When unstrained GaPO4 (P3121) is measured, the band gap is 7.1 eV. When tetragonal gallium(III) phosphate (I-4, #82) (uniaxial [110] strain of +2.4%) is calculated with HSE06@PBE, the computed bandgap is 6.78 eV. When BaZrO3 (Pm-3m) at ambient pressure is measured, the band gap is 4.97 eV (powder, 295 K, diffuse reflectance). We ran GW (G0W0@PBE) on cubic BaZrO3 (Pm-3m) (at 8 GPa, started as Pm-3m) and found that its computed bandgap is 4.78 eV. When tetragonal ordered CdS0.5Se0.5 (P-4m2, #115) (uniaxial [100] strain of -2%) is calculated with HSE06@PBE, the computed bandgap is 1.44 eV. We ran PBE on Al3PSb2 (P3m1) and found that its computed bandgap is 0.24 eV. Measurements on unstrained HfO2 (phase not stated) find a band gap of 5.8 eV (approximate). We ran HSE06@PBE on polar orthorhombic hafnium(IV) oxide (Pca21, #29) (uniaxial [010] strain of -0.8%) and found that its computed bandgap is 6.31 eV. When CrF2 (P21/c) (+2.4% biaxial strain in the (100) plane) is calculated with LDA, the computed bandgap is 0.19 eV. Experiment gives VN (NaCl type, Fm-3m) at ambient pressure a band gap of 0 eV (a metal, no gap). When cubic vanadium(III) nitride (Fm-3m, #225) (9 GPa) is calculated with LDA, the computed bandgap is 0.00 eV. In experiments on Ba2BiTaO6 (R-3), the band gap is 3.2 eV (film, 40 nm, optical absorption). We ran PBE0@PBE on rhombohedral double perovskite Ba2BiTaO6 and found that its computed bandgap is 4.37 eV. When trigonal Mg2ZnO3 (P3m1, #156) ((0001) biaxial strain, ε_∥ = -2.4%, ε_⊥ = 0) is calculated with r²SCAN, the computed bandgap is 2.63 eV. We ran PBEsol on tetragonal Ba2S3 (I41md, #109) and found that its computed bandgap is 1.46 eV. We ran HSE06@PBE on monoclinic Cd2ZnCl6 (C2/m, #12) ((010)-plane biaxial strain: +1.6%) and found that its computed bandgap is 4.88 eV. When BiAs3Se2Te4 (Imm2) is calculated with PBE, the computed bandgap is 0.00 eV. When trigonal ordered HgSe0.25Te0.75 (P3m1, #156) (at the lattice parameters of Cd4SeTe3) is calculated with PBEsol, the computed bandgap is 0.00 eV. We ran PBE on cubic Ti4CN3 (Pm-3m, #221) (10 GPa) and found that its computed bandgap is 0.00 eV. When cubic ordered Sn0.5Si0.5O2 (F-43m, #216) is calculated with PBEsol+U, the computed bandgap is 2.97 eV. When orthorhombic Fe7NiB4 (Amm2, #38) (5 GPa) is calculated with PBEsol, the computed bandgap is 0.00 eV. When cubic AuAlCr4S8 (F-43m, #216) (NSP calculation) is calculated with HSE06, the computed bandgap is 2.04 eV. We ran HSE06 on monoclinic ThZr2O6 (C2/m, #12) and found that its computed bandgap is 6.14 eV. Measurements on In0.5Al0.5P (alloy, F-43m) find a smallest direct gap of 2.61 eV (film, 6e+17 carriers per cm³, p-type cladding layer in laser structure, photoreflectance). We ran PBE on tetragonal ordered In0.5Al0.5P (P-4m2, #115) (uniaxial [110] strain of +0.5%) and found that its computed bandgap is 1.56 eV. When orthorhombic Cu3Ag3Sn2 (Pmm2, #25) is calculated with r²SCAN, the computed bandgap is 0.00 eV. When HfSnSSe3 (P3m1) is calculated with LDA, the computed bandgap is 0.35 eV. We ran SCAN on an atomically thin sheet of SnGeHf2O6 (in-plane ε_xx = ε_yy = +1%) and found that its computed bandgap is 3.51 eV. We ran PBE0@PBE on LiAg3H4F8 (R-3m) (at 3 GPa) and found that its computed bandgap is 4.64 eV. We ran PBEsol+D3(BJ) on delta′-LiAl3 and found that its computed bandgap is 0.00 eV.